When an ultrathin sheet of TiGePTe2 (under an in-plane biaxial strain of +2%) is calculated with DFT-PBEsol (remark: doubtful), the WF is 5.1 eV.
We ran DFT-PBEsol on TiIrPd2Si4 [Pm] and found that its DOS near EF (about ±0.2 eV) is 0.284 states/eV per atom.
We ran MACE-MPA-0 (machine-learned potential) on Fe7CoPdNi5 [#99] ((001)-plane biaxial strain: -1%) and found that its mean atomic volume is 12 Å^3/atom.
We ran revTPSS on La3GeN3O2 [Fmm2] and found that its directional harmonic mean hole mass ⟨1/mh*⟩⁻¹ is 1.078 m0.
When Na2MnTlF7 [#46] is calculated with PBE+U, the theoretical lowest unoccupied minus highest occupied band energy on the Brillouin-zone sampling grid (can exceed the band gap, 0 if smaller than 0.1 eV) is 0.81 eV.
Experimentally, CaZrO3 (Pm-3m) has a volume of 12.99 Å³/atom (diffraction). When cubic perovskite CaZrO3 is calculated with SevenNet-l3i5 (machine-learned potential), the mean atomic volume is 14 Å^3/atom.
When Li3SbO4 [Pmn21] is calculated with DFT-PBEsol, the formation enthalpy is -1.8 eV/atom.
We ran DFT-PBE on V2MnFe [#123] and found that its lattice parameter a is 2.879 angstrom, its c-axis length is 5.718 angstrom, its D_calc is 7.454 g/cm3 and its average nearest-neighbor distance ⟨dNN⟩ is 2.484 angstrom.
When ordered Cd0.8Zn0.2Se0.2S0.8 [#8] (+1.2% axial strain in the [010] direction) is calculated with SevenNet-l3i5 (machine-learned potential), the strain energy per atom is 0.522 meV/atom and the uniaxial stress (tension positive) is 0.547 GPa.
When Ca3F2Br4 [#139] is calculated with DFT (LDA), the directional harmonic mean hole mass ⟨1/mh*⟩⁻¹ is 1.662 m0.
When ordered Hf0.2Zr0.8N [#12] is calculated with DFT-PBE, the DOS near EF (about ±0.2 eV) is 0.319 states/eV per atom.
When Rh (Fm-3m) is measured, the shear modulus is 147 GPa (fcc, 298 K, annealed), the Young's modulus is 379 GPa (fcc, 293 K), the C11 is 413 GPa (fcc, 300 K) and the C12 is 194 GPa (fcc, 300 K). We ran DFT-PBE on Rh [Fm-3m] and found that its DOS near EF (about ±0.2 eV) is 1.340 states/eV per atom, its mean carrier speed at the Fermi energy is 5.958 10⁵ m/s, its GH is 154.7 GPa, its aggregate Young's modulus Y (VRH) is 387.6 GPa, its C11 is 418.1 GPa and its C12 is 182.7 GPa.